HSE06@PBE predicts that a nanosheet of GaS has a valence band maximum below the vacuum level of 6.77 eV. PBEsol predicts that a nanosheet of In$_{3}$Sb$_{3}$SeS$_{2}$Te$_{6}$ has a computed energy gap of 0.48 eV. r2SCAN predicts that Sb substituting for Pb in PbS (I4/mmm) (under -0.5% of biaxial strain in the (001) plane, 25% Sb) has a computed maximum gap around the Fermi energy of 0.527 eV and a computed ε(lowest unoccupied) − ε(highest occupied) of 0.000 eV. In the lab, undoped PbS (rock salt) shows a band gap of 0.4 eV (end member of PbS-SrS alloy series). PBEsol predicts that rutile SnO$_{2}$ (P4$_{2}$/mnm) has a computed maximum gap around the Fermi energy of 0.569 eV and a computed ε(lowest unoccupied) − ε(highest occupied) of 0.569 eV. In experiments on it, the band gap is 3.5 eV (approximate). PET-MAD-S 1.6 (machine-learned potential) predicts that a neutral Zr-on-Ti antisite (site 1 of 2) in ZrTi3Mo4Si8 (C2) (32-atom cell, from the pure elements) has a formation energy E$_{f}$ of -0.06 eV. PBEsol predicts that orthorhombic ZnHgMg$_{2}$O$_{4}$ (Pmmm) (biaxially strained by +1% in the (100) plane) has a lattice parameter a of 4.422 Å, a lattice parameter b of 4.504 Å and a cell length c of 4.522 Å. PBE gives tetragonal NiCoMn$_{2}$ (P4/mmm) an electronic density of states near the Fermi level (within about 0.2 eV) of 0.780 states/eV per atom, a Fermi-surface average of v$_{F}$ of 2.591 10⁵ m/s, a spin polarization ratio near the Fermi energy of 44.21 % and a largest atomic spin magnetic moment of 3.166 μ_B. PBEsol gives the (110) surface of SnSi2 (I4/mmm) (4.7 Å film) an electron work function of 4.27 eV. PBE predicts that a Zn substitutional on In (next to 10 In and 2 Sn) in orthorhombic SnIn$_{3}$ (Cmmm) (1 in every 24 substituted) (remark: doubtful) has an energy of substitution of 0.26 eV. PET-OMat-S (machine-learned potential) predicts that Pb substituting for Li in LiZnP (F-43m) (1 in 16) has an energy of substitution of 3.95 eV. HSE03 predicts that a monoclinic Te$_{2}$Se(100) slab (C2) (film 10.8 angstroms in thickness) has a conduction band minimum below the vacuum level of 4.05 eV. LDA gives a tetragonal ZrO$_{2}$(100) slab (P4$_{2}$/nmc) (film 3.6 angstroms in thickness) a valence band maximum below the vacuum level of 6.45 eV. r2SCAN+D3(BJ) gives a nanosheet of trigonal Mo$_{2}$ZrO$_{8}$ (P$\bar{3}$m1) (1 ML) an E$_{f}$ of -2.49 eV atom⁻¹. r2SCAN predicts that orthorhombic Na₄SeSO₈ (F222, no. 22) has a highest zone-center phonon frequency of the computed cell of 1113 cm^-1 and a ΔE$_{mix}$ vs. Fddd Na$_{2}$SeO$_{4}$ and Fddd Na$_{2}$SO$_{4}$ of 3.146 meV/atom. PET-OMAD-S (machine-learned potential) predicts that In2Ga2N3As (Cm) has an E$_{f}$ of 0.02 eV atom⁻¹. r2SCAN predicts that a Ta substitutional on Mo (next to 6 Mo and 2 W) in monoclinic Mo$_{4}$W (C2/m) (Ta doping level: 6.25%) has an electronic density of states near the Fermi level (within about 0.4 eV) of 0.500 states/eV per atom. PET-MAD-S 1.6 (machine-learned potential) predicts that hexagonal ZrHfN$_{2}$ (P$\bar{6}$m2) has a V/N of 11.8 Å^3/atom. r2SCAN predicts that Fe2Pt2NiPd (P1) (remark: doubtful: it includes the strain energy of another functional's geometry) has a ΔE$_{mix}$ vs. Cm FePtNi and Cm FePtPd of 17.51 meV/atom. GFN1-xTB (tight binding) predicts that luzonite-type Ga$_{3}$InN$_{4}$ has a transverse sound velocity v$_{t}$ of the polycrystalline aggregate of 2.817 km/s and a θ$_{D}$ from elastic constants of 390.0 K. LDA gives a cubic BiInIr(110) slab (F$\bar{4}$3m) (film 6.8 angstroms in thickness) an electron work function of 4.59 eV. PBEsol gives monoclinic HfGeSi$_{2}$O$_{8}$ (P2$_{1}$) an E$_{f}$ of -2.62 eV atom⁻¹. optB88-vdW gives monoclinic SnHf$_{2}$S$_{6}$ (C2/m) an electron band mass of 0.64 m₀. LDA gives bcc Fe (Im$\bar{3}$m) a magnetic moment of 2.23 Bohr magnetons per atom. As measured, Fe (Im-3m) has a saturation moment per atom of 2.22 μB (magnetization). PBEsol gives the (11-20) surface of MgIn2HfO6 (P-3m1) (3.5 Å film) a surface energy of 0.61 J/m².